Calculated properties

[DFT-r2SCAN] triclinic F5MnTi (P-1, #2): maximum local magnetic moment = 4.14 Bohr magnetons, spontaneous magnetization = 0.00 T, ferromagnetic stabilization energy relative to the lowest competing magnetic order = -8 meV per magnetic atom
[DFT-r2SCAN] rhombohedral NaMnF3 (sodium trifluoromanganate) (R3, #146): maximum local magnetic moment = 4.20 Bohr magnetons, spontaneous magnetization = 0.66 T, ferromagnetic stabilization energy relative to the lowest competing magnetic order = -8 meV per magnetic atom
[DFT-r2SCAN] Li2Fe5S8 (C2): maximum local magnetic moment = 3.38 Bohr magnetons, spontaneous magnetization = 0.15 T
[r²SCAN+rVV10] monoclinic CoCrRb2S4 (C2/m, #12): maximum local magnetic moment = 1.85 Bohr magnetons, spontaneous magnetization = 0.00 T, ferromagnetic stabilization energy relative to the lowest competing magnetic order = -148 meV per magnetic atom
[DFT-PBE] tetragonal BaMnSb2 (P4/nmm, #129): maximum local magnetic moment = 3.78 Bohr magnetons, spontaneous magnetization = 0.00 T, absolute value of the spin polarization at E_F = 0.0 %, ferromagnetic stabilization energy relative to the lowest competing magnetic order = -377 meV per magnetic atom [lab value: BaMnSb2 (I4/mmm): ordered moment 3.95 μB (for Mn, at 4 K, by neutron diffraction, on a single crystal)]
[DFT-r2SCAN] rhombohedral Al2Fe3 (R-3m, #166): maximum local magnetic moment = 2.78 Bohr magnetons, spontaneous magnetization = 1.00 T, absolute value of the spin polarization at E_F = 27 %
[DFT-r2SCAN] tetragonal FeGa2Mn5 (P-4m2, #115): maximum local magnetic moment = 3.67 Bohr magnetons, spontaneous magnetization = 0.33 T, absolute value of the spin polarization at E_F = 61 %, ferromagnetic stabilization energy relative to the lowest competing magnetic order = -95 meV per magnetic atom
[r²SCAN+rVV10] monoclinic CrHf2Mn2N5 (P21/m, #11): maximum local magnetic moment = 3.97 Bohr magnetons, spontaneous magnetization = 0.00 T, ferromagnetic stabilization energy relative to the lowest competing magnetic order = -115 meV per magnetic atom
[DFT-r2SCAN] trigonal Cs2F13Np2 (P-3, #147): maximum local magnetic moment = 1.38 Bohr magnetons, spontaneous magnetization = 0.00 T, absolute value of the spin polarization at E_F = 0.0 %
[r²SCAN+U] V3O5 (P-1): maximum local magnetic moment = 1.53 Bohr magnetons, spontaneous magnetization = 0.71 T, ferromagnetic stabilization energy relative to the lowest competing magnetic order = 7.6 meV per magnetic atom [lab value: V3O5 (P2/c): ordered moment 1.28 μB (for V, 1.5 K, neutron powder diffraction)]
[r²SCAN+U] tetragonal Cl6Cr2Rb (I-4, #82): maximum local magnetic moment = 3.38 Bohr magnetons, spontaneous magnetization = 0.37 T, ferromagnetic stabilization energy relative to the lowest competing magnetic order = 5 meV per magnetic atom
[DFT-r2SCAN] YMgSi (Pnma): maximum local magnetic moment = 0.17 Bohr magnetons, spontaneous magnetization = 0.09 T, absolute value of the spin polarization at E_F = 15 %, ferromagnetic stabilization energy relative to the lowest competing magnetic order = 4 meV per magnetic atom
[r²SCAN+rVV10] tetragonal BaLa2MnSe5 (I4/mcm, #140): maximum local magnetic moment = 4.09 Bohr magnetons, spontaneous magnetization = 0.00 T, ferromagnetic stabilization energy relative to the lowest competing magnetic order = -24 meV per magnetic atom
[DFT-PBE] tetragonal Ba2S6U (P42/nmc, #137): maximum local magnetic moment = 1.81 Bohr magnetons, spontaneous magnetization = 0.10 T, absolute value of the spin polarization at E_F = 92 %, ferromagnetic stabilization energy relative to the lowest competing magnetic order = 1 meV per magnetic atom
[r²SCAN+U] KCrSn2O6 (P2/m): maximum local magnetic moment = 2.46 Bohr magnetons, spontaneous magnetization = 0.00 T, ferromagnetic stabilization energy relative to the lowest competing magnetic order = -2.2 meV per magnetic atom
[DFT-r2SCAN] tetragonal As4Ba2MnRu3 (P4/nmm, #129): maximum local magnetic moment = 3.93 Bohr magnetons, spontaneous magnetization = 0.00 T, absolute value of the spin polarization at E_F = 0.0 %, ferromagnetic stabilization energy relative to the lowest competing magnetic order = -427 meV per magnetic atom